DFT results

compound & space group & case & observed & method & remark & result \\
\hline
titania (TiO$_{2}$) & P3$_{2}$21, No. 154 & - & TiO2 (P42/mnm): volume = 10.39 Å³/atom (300 K, diffraction) & DFT (PBE) & - & V/N 20.0 A^3/atom \\
ordered MnSe$_{0.5}$Te$_{0.5}$ & P$\bar{6}$m2, No. 187 & - & - & hybrid DFT (HSE06) & - & largest local magnetic moment (spin contribution) 4.291 μB \\
ordered Ga$_{0.5}$Al$_{0.125}$In$_{0.375}$P & R3m, No. 160 & - & - & MACE-MPA-0 (machine-learned potential) & - & elastic stiffness coefficient c$_{44}$ 34.16 GPa; polycrystalline Poisson's ratio ν (Hill average) 0.288; theoretical Vickers hardness (H$_{v}$, empirical model) 5.697 GPa; v$_{L}$ (polycrystal) 5.599 km/s; v$_{t}$ (polycrystal) 3.056 km/s; elastic-constant Debye temperature T$_{D}$ 356.4 K \\
cadmium copper sulfide CdCu$_{3}$S$_{4}$ & P3m1, No. 156 & - & - & SevenNet-0 (machine-learned potential) & - & V/N 19.4 A^3/atom \\
As2Se3 & - & sheet, -1.2% uniaxial strain along a shortest lattice vector & - & HSE06+D3(BJ) & - & calculated E$_{gap}$ 1.37 eV \\
Hg2AsI & R3m & - & - & DFT (PBEsol) & - & DOS near E$_{F}$ (about ±0.2 eV) 0.091 states/eV per atom \\
intermetallic Ni$_{3}$Ag$_{3}$Sn$_{2}$ & P4mm, No. 99 & - & - & MACE-MPA-0 (machine-learned potential) & - & lowest zone-centre optic mode frequency (negative when imaginary) 55.26 cm-1 \\
intermetallic PtAu$_{2}$ & I4/mmm, No. 139 & - & - & LDA (VWN) & - & DOS near E$_{F}$ (about ±0.2 eV) 0.459 states/eV per atom; average electron speed at the Fermi level 7.568 10⁵ m/s \\
beta-H$_{2}$CdO$_{2}$ & - & -1.5% uniaxial strain along [0001], other dimensions held & - & PBE+D3(BJ) & - & mean nearest-neighbour (NN) spacing 1.246 Å; minimum distance from Cd to its nearest neighbors 2.328 Å; maximum first-shell Cd–neighbour separation r$_{max}$ 2.328 Å \\
PbSiP$_{2}$ & R3m, No. 160 & - & - & PET-MAD-S 1.6+D3(BJ) (machine-learned potential) & - & V/N 26.6 A^3/atom \\
intermetallic ZrScAuGa & F$\bar{4}$3m, No. 216 & - & - & DFT (PBEsol) & - & E$_{form}$ -0.57 eV atom⁻¹ \\
magnesium gallium aluminum oxide MgGaAlO$_{4}$ & Imma, No. 74 & -0.8% uniaxial strain along [100] & - & DFT (PBEsol) & - & unit-cell edge length a 5.732 Å; b 5.855 Å; unit cell dimension c 8.296 Å; density ρ 4.413 g/cm3; mean nearest-neighbour (NN) spacing 1.940 Å; minimum distance from Al to its nearest neighbors 1.927 Å \\
Sn2SeTe & R-3m & - & - & SevenNet-l3i5 (machine-learned potential) & - & V/N 30.2 A^3/atom \\
PbSiGe$_{2}$ & P$\bar{4}$m2, No. 115 & -0.5% biaxial strain in the (001) plane & - & rSCAN & - & calculated E$_{gap}$ 0.00 eV \\
titanium dicarbide (TiC$_{2}$) & P6/mmm, No. 191 & on the lattice of TiB2 & - & DFT (PBE) & - & DOS near E$_{F}$ (about ±0.2 eV) 0.423 states/eV per atom; average electron speed at the Fermi level 6.358 10⁵ m/s; ρ × λ (directional average) 5.931 10⁻¹⁶ Ω m²; product of resistivity and electron mean free path in the ab plane 5.725 10⁻¹⁶ Ω m²; ρ × λ parallel to the c axis 6.390 10⁻¹⁶ Ω m² \\
cadmium scandium tin oxide CdSc$_{2}$SnO$_{6}$ & P$\bar{6}$m2, No. 187 & at 9 GPa & - & hybrid DFT (HSE06) & - & calculated E$_{g}$^dir 0.379 eV \\
intermetallic FeIrMn$_{2}$ & Fm$\bar{3}$m, No. 225 & +1% uniaxial strain along [001], other dimensions held & - & MS2 & - & total magnetic moment per atom 1.76 μB/atom \\
magnesium nickel hydride MgNiH$_{2}$ & P4/mmm, No. 123 & +2% biaxial strain in the (001) plane & - & DFT (PBEsol) & - & unit-cell edge length a 3.317 Å; unit cell dimension c 3.097 Å; density ρ 4.142 g/cm3; mean nearest-neighbour (NN) spacing 1.811 Å; minimum distance from Ni to its nearest neighbors 1.659 Å; maximum first-shell Ni–neighbour separation r$_{max}$ 1.659 Å \\
B$_{2}$PN & P$\bar{4}$m2, No. 115 & - & - & PET-OMat-S (machine-learned potential) & - & lowest zone-centre optic mode frequency (negative when imaginary) 399.2 cm-1 \\
ordered Si$_{0.5}$Sn$_{0.5}$ & R$\bar{3}$m, No. 166 & - & - & DFT (PBE) & - & V/N 27.8 A^3/atom \\
Sr3SbCl3 & Pm-3m & - & - & PET-OMat-S+D3(BJ) (machine-learned potential) & - & K$_{0}$ 29 GPa \\
Pb4Se3Te & C2/m & +0.75% biaxial strain in the (100) plane & - & DFT (PBEsol) & - & maximum first-shell Se–neighbour separation r$_{max}$ 3.092 Å; ε$_{⊥}$ (normal to the (100) plane) -0.827 % \\
TiCrCN & Cm, No. 8 & +1.5% biaxial strain in the (001) plane & - & DFT (LDA) & - & calculated E$_{gap}$ 0.00 eV \\
In5P4As & I-4m2 & -1.5% biaxial strain in the (001) plane & - & PBE+D4 & - & electron effective mass 0.03 mₑ \\
LaCeSb$_{2}$Te$_{2}$ & P4mm, No. 99 & -1.5% uniaxial strain along [100], other dimensions held & - & DFT (PBEsol) & - & mean nearest-neighbour (NN) spacing 3.130 Å; minimum distance from Ce to its nearest neighbors 3.155 Å; maximum first-shell Ce–neighbour separation r$_{max}$ 3.296 Å \\
CuPt-ordered GaAlAs2 & R3m & +3.6% uniaxial strain along [0001] & - & DFT (PBEsol) & - & lowest zone-centre optic mode frequency (negative when imaginary) 67.10 cm-1 \\
As$_{6}$SSe$_{4}$Te$_{4}$ & - & 2D slab, on the lattice of Sb6SSe4Te4 & - & DFT (PBEsol) & doubtful: a control may not isolate what it is meant to, or may not be quite as described & directionally averaged hole effective mass (harmonic mean) 0.955 mₑ \\
thorium oxide (ThO$_{2}$) & P4$_{2}$/mnm, No. 136 & - & ThO2 (Fm-3m): formation enthalpy = -4.222 eV/atom (298 K) & DFT (LDA) & - & E$_{form}$ -4.06 eV atom⁻¹ \\
ordered In$_{0.5}$Ga$_{0.5}$N & P3m1, No. 156 & +4.5% shear strain between [11-20] and [1-100] & - & GFN1-xTB (tight binding) & - & E$_{strain}$ 3.564 meV atom⁻¹; σ$_{shear}$ 1.740 GPa \\
PbSiCl$_{6}$ & P312, No. 149 & +1.5% shear strain between [11-20] and [0001] & - & DFT (r2SCAN) & - & electron effective mass 1.32 mₑ \\
GeSe & F-43m & - & GeSe (Pnma): formation enthalpy = -50.3 kJ/mol (298.15 K) & rev-vdW-DF2 & - & E$_{form}$ 0.05 eV atom⁻¹ \\
Fe$_{2}$Te$_{3}$O$_{9}$ & P6$_{3}$/m, No. 176 & - & - & PBE+U & - & V/N 16.3 A^3/atom \\